Calculated properties

When Cd5SSe3Te [I4mm, No. 107] is calculated with HSE, the formation energy is -0.55 eV/atom.
When Sn2ZrF8 [C2/m, No. 12] is calculated with rVV10, the lowest optical phonon at the zone centre (negative if imaginary) is 61.76 cm⁻¹.
We ran r²SCAN on TiMoCAs [P63mc, No. 186] and found that its formation energy is -0.67 eV/atom.
When Ta2VSi2Ge [Cmmm, No. 65] is calculated with r²SCAN, the formation energy is -0.17 eV/atom.
We ran LDA on Y2Rh [R-3m, No. 166] (on the lattice of La2Rh) and found that its density of states within about 0.2 eV of the Fermi level is 0.873 states/eV per atom and its mean Fermi velocity is 3.357 10⁵ m/s.
We ran GGA-PBEsol on PbCdSSe [P3m1, No. 156] (remark: without LO-TO splitting) and found that its highest zone-center phonon frequency is 293 cm-1.
We ran GGA-PBEsol on Ni5SnSb [P4/mmm, No. 123] (on the lattice of Pt5SnSb) and found that its density of states within about 0.2 eV of the Fermi level is 0.759 states/eV per atom.
When InGaPSb [R3m, No. 160] is calculated with r2SCAN+SOC, the density of states within about 0.2 eV of the Fermi level is 0.049 states/eV per atom.
We ran GGA-PBEsol on MoRu2Ni [P-6m2] (at 4.5 GPa) and found that its resistivity from phonons at 300 K (in the basal plane) is 21.07 μΩ cm, its resistivity from phonons at 300 K (along c) is 27.42 μΩ cm, its electron-phonon coupling constant λ is 0.706 and its electrons' mean free path at 300 K is 2.857 nm.
As measured, CsBr (CsCl type, Pm-3m) has a band gap of 7.3 eV (mostly low-temperature values). When CsBr (cesium bromide) [P63/mmc, No. 194] (started as wurtzite) is calculated with DD-r2SCANH, the calculated smallest direct gap is 7.434 eV.
When PbSnSeTe [P2/m, No. 10] is calculated with SCAN, the formation energy is -0.39 eV/atom.
When Ta3VW4 [Cmmm, No. 65] is calculated with r2SCAN+D3(BJ)-ATM, the density of states within about 0.2 eV of the Fermi level is 0.796 states/eV per atom.
We ran HISS on RuPdGa2 [Fm-3m, No. 225] and found that its bulk modulus is 207 GPa.
We ran r²SCAN on Lu4N3 [I4/mmm, No. 139] and found that its phonon-limited resistivity at 300 K is 30.3 μΩ cm.
When Y2CuPd [Fm-3m, No. 225] is calculated with r²SCAN, the phonon-limited resistivity at 300 K is 19.9 μΩ cm.
We ran HSE on RhAg4 [I4/m, No. 87] (+2.4% uniaxial strain along [001]) and found that its calculated band gap is 0.00 eV.
When WRuIr2 [Cmcm] is calculated with GGA-PBEsol, the lattice constant a is 5.447 Å, the lattice constant b is 9.511 Å, the lattice constant c is 4.360 Å, the density is 19.68 g/cm³ and the mean distance to the nearest neighbour is 2.684 Å.
Experimentally, GaN (P63mc) has a thermal conductivity of 210 W/(m K) (300 K), a thermal conductivity of 2 W/(cm K), or 200 W/(m K) (single crystal, 1e+18 carriers per cm³, in the basal plane, 298 K, n-type, laser flash) and a thermal conductivity of 2 W/(cm K) (single crystal, 1e+18 carriers per cm³, along c, 298 K, n-type, laser flash). When wurtzite gallium(III) nitride [P63mc, No. 186] is calculated with r²SCAN, the lowest optical phonon at the zone centre (negative if imaginary) is 136.7 cm⁻¹, the mean lattice thermal conductivity at 300 K is 235.9 W/(m K), the lattice thermal conductivity across the c axis at 300 K is 239.9 W/(m K), the lattice thermal conductivity along the c axis at 300 K is 228.0 W/(m K) and the mean lattice thermal conductivity at 300 K with a single isotope of each element is 326.3 W/(m K).
We ran GW (G₀W₀@r2SCAN) on Na2PtSe2 [Cmc21] (+2.4% uniaxial strain along [010], other dimensions held) and found that its calculated band gap is 2.09 eV.
We ran HISS+SOC on Zr2P2O [C2/m, No. 12] and found that its volume is 18.8 Å³/atom.
When CdZn4Te5 [P3m1, No. 156] (+2% biaxial strain in the (0001) plane) is calculated with bond-order (force field), the energy relative to the unstrained cell is 5.493 meV/atom and the mean in-plane stress, positive in tension is 1.489 GPa.
When ZrAg5Ga [P4/mmm, No. 123] is calculated with SevenNet-0 (machine-learned potential), the bulk modulus is 85 GPa.
We ran MACE-MPA-0 (machine-learned potential) on InB3Sb4 [P-4m2, No. 115] (remark: doubtful: it relaxed to a cell whose proportions differ from the given one's by over 8%) and found that its volume is 21.9 Å³/atom.
We ran r²SCAN on MgCdSTe [P3m1] (+1% uniaxial strain along [0001]) and found that its lowest optical phonon at the zone centre (negative if imaginary) is 42.26 cm⁻¹.
As measured, unstrained CuScO2 (3-layer polytype, R-3m) has an optical gap of 3.88 eV (powder, UV-vis absorption spectra). When CuScO2 (copper scandium oxide) [Pna21, No. 33] (on the lattice of CuGaO2) is calculated with B1WC, the calculated band gap is 2.51 eV.
Experimentally, LiNbO3 (R3c) has a smallest direct gap of 3.9 eV (single crystal, 298 K, direct transition). When ferroelectric LN is calculated with r²SCAN, the calculated smallest direct gap is 4.053 eV.
When CaAs2N4 [Cc, No. 9] is calculated with PET-OMat-S (machine-learned potential), the volume is 14.4 Å³/atom.
We ran HSE on CsK3S2 [P-4m2, No. 115] and found that its calculated smallest direct gap is 3.099 eV.
In the lab, unstrained CdS (zincblende, F-43m) shows a band gap of 2.37 eV. We ran vdW-DF2 on zinc-blende cadmium sulphide [F-43m, No. 216] (+1.5% uniaxial strain along [111], other dimensions held) and found that its calculated band gap is 0.59 eV.
We ran SCAN on YAuC2 [Amm2, No. 38] (on the lattice of YRhC2) and found that its density of states within about 0.2 eV of the Fermi level is 0.219 states/eV per atom and its mean Fermi velocity is 5.543 10⁵ m/s.
In the lab, unstrained LiNi2P2 (I4/mmm) shows a volume of 13.04 Å³/atom (diffraction). When LiNi2P2 [I4/mmm, No. 139] (+3% biaxial strain in the (001) plane) is calculated with GGA-PBEsol, the volume is 13.1 Å³/atom.
We ran HISS on Ga2AlIn2As5 [R3m] and found that its calculated band gap is 1.27 eV.